| crystal | symmetry | case | method | remark | result | observed |
|---|---|---|---|---|---|---|
| GaCo2Fe | P4/mmm, no. 123 | - | SevenNet-0 (machine-learned potential) | - | volume 12 Å³/atom | GaCo2Fe (Fm-3m): volume 11.80 Å³/atom (diffraction) |
| NiAs-type aluminum arsenide | - | [0001] axis strained uniaxially by +1% | HSEsol+SOC | - | volume 18 Å³/atom | unstrained AlAs (F-43m): volume 22.67 Å³/atom (diffraction) |
| Al2In2SeS3 | C2/m, no. 12 | - | PET-OMAD-S (machine-learned potential) | - | volume 26 Å³/atom | - |
| Sc5Ag4Al | P4/mmm | +1.5% biaxial strain in the (100) plane, other dimensions held | PBEsol | - | calculated band gap 0.0 eV | - |
| Hg2PdTi | P4/mmm, no. 123 | - | MS-PBEl | not the ground state | magnetic moment 0.5 μB/atom | - |
| Al7Ti2Pt5 | Cmmm, no. 65 | - | r²SCAN | - | density 10.15 g/cm³; mean distance to the nearest neighbour 2.700 Å; lattice constant a 3.981 Å; lattice constant b 28.09 Å; lattice constant c 3.686 Å; mean distance from the Ti site to its 12 nearest neighbours 2.758 Å | - |
| Mn3NbTi2 | P4/mmm, no. 123 | uniaxially strained by -2.25% along [001], zero transverse strain | PET-OMat-S (machine-learned potential) | - | energy relative to the unstrained cell 7.092 meV/atom; uniaxial stress, positive in tension -7.566 GPa | - |
| Zr4AsSe5 | C2/m, no. 12 | - | r²SCAN | - | shortest distance from Zr to its first shell of neighbours 2.655 Å; longest distance from Zr to its first shell of neighbours 2.764 Å | - |
| PtRh2Lu3 | P4/mmm, no. 123 | - | HSE06 | doubtful | density of states within about 0.2 eV of the Fermi level 0.421 states/eV per atom | - |
| Hf7Pb2O16 | R-3, no. 148 | - | SevenNet-0 (machine-learned potential) | - | lowest optical phonon at the zone centre (negative if imaginary) 51.62 cm⁻¹ | - |
| CH7N7O4 | Pc, no. 7 | - | HSE06+D3(BJ) | doubtful | hole mass (harmonic mean over directions) 4.960 m_e | - |
| diniobium carbide | P-3m1, no. 164 | (11-20)-plane biaxial strain: -1% | vdW-DF2 | - | density of states within about 0.2 eV of the Fermi level 0.436 states/eV per atom; mean Fermi velocity 2.955 10⁵ m/s; energy relative to the unstrained cell 3.934 meV/atom; mean in-plane stress, positive in tension -4.150 GPa | - |
| MgHg3S2Se2 | R-3m | on the lattice of MgPb3S2Se2 | r²SCAN+rVV10 | - | density of states within about 0.2 eV of the Fermi level 0.467 states/eV per atom | - |
| GaInCdGeN4 | I-4, no. 82 | - | MS0 | - | hole mass (harmonic mean over directions) 0.233 m_e | - |
| Ni4PdAgIn6 | P2/m | - | PET-OMat-S (machine-learned potential) | - | bulk modulus 92 GPa | - |
| SnMg3Si2O8 | C2/m, no. 12 | (100)-plane biaxial strain: -2% | DD-RSH-CAM | - | calculated smallest direct gap 4.584 eV | - |